Ga3AlN4 (P3m1), +1% biaxial strain in the (10-10) plane, other dimensions held by BLYP+D3 → electron band mass 0.20 m0
TiZrPb₂O₆ (#25), +2% axial strain along [001] at fixed cross-section by DFT (PBE) (remark: doubtful) → electron band mass 1.21 m0
GeSi₃O₈ (#115), at 9 GPa by GLLB-SC → electron band mass 0.67 m0
GeSiO₄ (#5), at 6 GPa by r2SCAN+D3(BJ) → electron band mass 0.53 m0
GaInCu₂O₄ (#164) by DFT (PBE) → electron band mass 0.46 m0
lonsdaleite Si, uniaxial strain ε = +1.6% along [0001] by DFT-LDA → electron band mass 0.27 m0 [experiment: unstrained Si (Fd-3m): electron mass 0.191 mₑ (the transverse mass)]
MgSrS₂ (#166) by DFT (PBEsol) → electron band mass 0.42 m0
α-NaOH, +3% isotropic strain within the (001) plane by DFT (PBEsol) → electron band mass 0.47 m0
Hf₃Ge₃N₈ (#174) by DFT-LDA → electron band mass 0.33 m0
CsGeClI₂ (#47) by DFT (PBE) → electron band mass 0.79 m0
rock-salt RbBr (Fm-3m), -1% uniaxial strain along [001] by r2SCAN+D3(BJ) → electron band mass 0.38 m0
TiO₂ (#137), in the unit cell of HfO₂ by optB88-vdW → electron band mass 0.73 m0 [experiment: unstrained TiO2 (anatase, I41/amd): electron mass 1 m_e (single crystal)]